DFT results

rhombohedral LaAlO3 (R-3c)
functional: G0W0 with spin-orbit coupling
computed band gap: 6.05 eV
measured: band gap 5.6 eV (perovskite)

ScRu3B2 (P6/mmm)
functional: DFT-r2SCAN
computed band gap: 0.00 eV

Sb2Se5 (Ama2)
functional: DD-RSH-CAM with spin-orbit coupling
computed band gap: 1.44 eV

HgZnSeS (I212121)
functional: DD-r2SCANH with spin-orbit coupling
computed band gap: 1.33 eV

Bi3Cu9Cd3SnS13 (R3)
functional: DFT-HSE06
computed band gap: 1.95 eV

CaTi3N4 (P6_3/mmc)
functional: DFT-r2SCAN
computed band gap: 0.00 eV

AcFeO3 (Imma)
functional: DFT-HSE06
computed band gap: 3.69 eV

Cu2MgPtO4 (Cmmm)
functional: r2SCAN+U
computed band gap: 1.05 eV

KNaLiAs (P2_1/m)
functional: DFT-r2SCAN
computed band gap: 0.89 eV

Be3SeS2 (Cc)
functional: DFT-HSE06
computed band gap: 3.75 eV

Bi2S3 (P2_1/m)
functional: DD-r2SCANH with spin-orbit coupling
computed band gap: 1.20 eV
measured: Bi2S3 (orthorhombic, Pnma): band gap 1.3 eV

LiLaAlSbO6 (P312)
functional: DD-r2SCANH with spin-orbit coupling
computed band gap: 6.89 eV

RbTiO(NO3)3 (P2_1)
functional: r2SCAN+rVV10
computed band gap: 2.89 eV

TiBr2 (P63/mmc)
functional: G0W0 with spin-orbit coupling
computed band gap: 1.03 eV

Sn2Ta2O7 (Fd-3m)
functional: HSEsol
computed band gap: 2.29 eV

ordered ZnTe0.125Se0.875 (F-43m)
functional: DFT-HSE06
computed band gap: 2.13 eV

HgMoAsPSe2 (P3m1)
functional: an optimally tuned hybrid with spin-orbit coupling
computed band gap: 1.15 eV

Bi2Sb2C3H6Te5Cl2 (P-1)
functional: rev-vdW-DF2
computed band gap: 0.46 eV

NaTl2AgMo9Se11 (P-1)
functional: DFT-HSE06
computed band gap: 1.50 eV

SrPbNdCoTi2O9 (P3c1)
functional: DFT-HSE06
remark: 4f levels left out
computed band gap: 3.35 eV

ordered GaTe0.5Se0.5 (R3m)
functional: DD-RSH-CAM with spin-orbit coupling
computed band gap: 1.42 eV
measured: GaTe0.5Se0.5 (alloy, monoclinic, C2/m): band gap 1.8 eV (nanostructure, photoluminescence)

BaS9 (P1)
functional: DFT-HSE06
computed band gap: 2.73 eV

RhIrSe3 (R-3)
functional: evGW0
computed band gap: 0.80 eV

LiLuF4 (I4_1/amd)
functional: DFT-HSE06
computed band gap: 9.77 eV
measured: LiLuF4 (scheelite, I41/a): band gap 10.4 eV (single crystal)

NaZnMoO4(OH) (Pnma)
functional: DFT-HSE06
computed band gap: 4.62 eV

AuScTe2 (R3m)
functional: DFT-HSE06
computed band gap: 0.51 eV

TlSbSe2 (P-1)
functional: DFT-HSE06
computed band gap: 1.31 eV
measured: TlSbSe2 (monoclinic, P21): band gap 0.82 eV (single crystal)

rock-salt BeO
functional: DFT-HSE06
computed band gap: 10.39 eV
measured: BeO (P63mc): band gap 10.59 eV (ground-state structure, not zinc-blende)

Sr10(AsO4)6(O2) (P-3)
functional: DFT-HSE06
computed band gap: 4.28 eV

BaMgZnP2 (P3m1)
functional: DFT-HSE06
computed band gap: 1.55 eV

Li2HfTa2Ir3Ga2As (Imm2)
functional: DFT-HSE06
computed band gap: 1.56 eV

BaPtF4 (I4/mcm)
functional: DFT-HSE06
computed band gap: 4.24 eV